[r²SCAN] Sc4Ge2C (No. 139): crystallographic density D_x = 4.21 g/cc, energy relative to competing phases = -10 meV atom⁻¹, cohesive energy (E_coh) = 5.39 eV per atom, Fermi-level density of states = 0.08 per eV per atom
[HSE06] RbCu2TaS4 (No. 40): calculated direct gap E_g^dir = 3.14 eV
[HSE06] LiCuGa2Te4 (No. 82): mean atomic volume = 28.6 Å3/atom
[r²SCAN] RbSbO2 (C2/c): mean atomic volume = 21.2 Å3/atom
[HSE06] titanium nitride fluoride (No. 74): net magnetization = 0.00 μB/atom
[r2SCAN+rVV10] BiInTe3 (R3m): min. optical phonon freq. = 15 cm^-1, highest zone-centre phonon wavenumber with the longitudinal-optical (LO) correction = 206 cm^-1
[r2SCAN+rVV10] ordered Cs0.5Rb0.5Br2.5Cl0.5 (No. 26), NSP calculation: crystallographic density D_x = 3.91 g/cc, cohesive energy (E_coh) = 2.44 eV per atom
[r2SCANh] VReO6 (No. 1): mean atomic volume = 13.0 Å3/atom
[r2SCAN+rVV10] NaAu5Cd4 (P4/mmm): mean atomic volume = 18.9 Å3/atom
[r2SCAN, for one domain at 0 K] K2Na(IO3)3 (No. 158): absolute c-axis piezoelectric strain coefficient d_33 = 64.2 pC/N
[r²SCAN] LiPt2Be (No. 187): crystallographic density D_x = 12.94 g/cc, energy relative to competing phases = 154 meV atom⁻¹, cohesive energy (E_coh) = 4.77 eV per atom, Fermi-level density of states = 0.36 per eV per atom
[r²SCAN] Tl6TeO12 (No. 148): mean atomic volume = 13.6 Å3/atom [observed: volume 13.32 Å³/atom (diffraction)]